Computed values

[HSE] Zn3Cu2Ca (space group P6/mmm), neutral Zn antisite on the Cu site (Zn_Cu), pure-element reservoirs, 36-atom supercell (remark: doubtful: it includes the strain energy of another functional's geometry): ΔEf = 0.01 eV
[DFT-LDA] Ga2In2S3Se (space group R3m), neutral O interstitial (O_i), 32-atom supercell: theoretical widest DOS gap near the Fermi level EF = 0.684 eV, theoretical E_LUMO − E_HOMO = 0.684 eV
[optB86b-vdW] TiZrHf2O8 (space group P-42m), neutral O vacancy (V_O) (3-fold site), pure-element reservoirs, 24-atom supercell (remark: doubtful: it includes the strain energy of another functional's geometry): ΔEf = 6.26 eV
[r²SCAN] TaSSe, Br substituting for S in a sheet, 1 in 12: energy of substitution = -0.46 eV
[WC] Al3CoNb2(10-10) (space group P63/mmc), 8.9-Å-thick slab: work function = 3.77 eV
[mBEEF] NiW2P3 (space group C2/m): theoretical VBM–CBM gap = 0.00 eV
[HISS] UO2F2 (space group R-3m), two-dimensional structure, 4 ML: electron affinity (EA) = 4.77 eV
[optB86b-vdW] Cr2CuTe4 (space group I41/amd): DOS within ~0.4 eV of EF = 0.314 states/eV per atom, spin polarization P close to the Fermi level = 40.84 %, maximum spin magnetic moment on a single atom = 2.991 μ_B [experiment: Cr2CuTe4 (spinel, Fd-3m): ordered moment 1.982 μB (for Cr, 298 K, B site)]
[GGA-PBEsol] Ga2Rh2Y(100) (space group P4/nmm), 8.4-Å-thick slab: work function = 4.05 eV
[optB88-vdW] SrP2 (space group P21/c), Sn incorporated on the P sublattice (Sn_P) (site 1 of 3), sublattice concentration 1/24: theoretical widest DOS gap near the Fermi level EF = 0.509 eV, theoretical E_LUMO − E_HOMO = 0.000 eV [experiment: undoped SrP2 (P21/c): band gap 1.3 eV (UV-vis spectroscopy)]
[GGA-PBEsol] Sn4Cu6Pd5Co (space group Fmmm): theoretical VBM–CBM gap = 0.00 eV
[rev-vdW-DF2] SrAg2GaSi (space group I4mm): theoretical VBM–CBM gap = 0.00 eV
[PBEsol+D3(BJ)] Mg2AgAlS4 (space group I-42m), (100) surface, 8.5 Å film: theoretical smallest valence-to-conduction band gap at the same k-point = 1.665 eV
[HSE03] Ag4La5(010) (space group C2/m), 6.0-Å-thick slab: work function = 3.03 eV
[r2SCAN+SOC] Mo3WTa2N4(110) (space group P4mm), 6.4-Å-thick slab (remark: doubtful: it includes the strain energy of another functional's geometry): surface energy σ = 2.34 J m-2
[HSE] delafossite CoPdO2, Pt incorporated on the Pd sublattice (Pt_Pd), 14.3% Pt substitution: DOS within ~0.4 eV of EF = 0.082 states/eV per atom
[r²SCAN] Ga3Al3Cu2La2 (space group C2): V/N = 19.2 Å³/atom
[HSE] ZnPd6Zr (space group P4/mmm), neutral O interstitial (O_i), pure-element reservoirs, 32-atom supercell (remark: doubtful: it includes the strain energy of another functional's geometry): ΔEf = -0.34 eV
[GGA-PBEsol] Zr4IrPtNi2Ge8 (space group Cm): ρ_calc = 8.891 g/cm3, average nearest-neighbor distance = 2.500 Å, a-axis length = 11.32 Å, b-axis lattice constant = 7.561 Å, c = 8.487 Å, angle β between the conventional lattice vectors a and c = 131.8 deg
[r²SCAN] In2Cu3Pd3 (space group Pmmm), Pt incorporated on the Pd sublattice (Pt_Pd) (site 2 of 3), sublattice concentration 1/12: DOS within ~0.4 eV of EF = 0.306 states/eV per atom
[PBEsol+DMFT] W3V2N5 (space group P-6m2): largest local d moment surviving at long times in the paramagnet = 0.107 μ_B, largest instantaneous d-electron local moment = 1.682 μ_B
[DFT-LDA] AlPt2Y(10-10) (space group P63/mmc), 11.2-Å-thick slab (remark: doubtful): DOS within ~0.2 eV of EF = 0.526 states/eV per atom
[r²SCAN] Cu5RuTi6 (space group P4mm), neutral Ti vacancy (V_Ti) (site 6 of 6), pure-element reservoirs, 48-atom supercell: ΔEf = 2.47 eV
[HSE12s+SOC] GaBNP(11-20) (space group P3m1), 7.9-Å-thick slab: electron affinity (EA) = 3.49 eV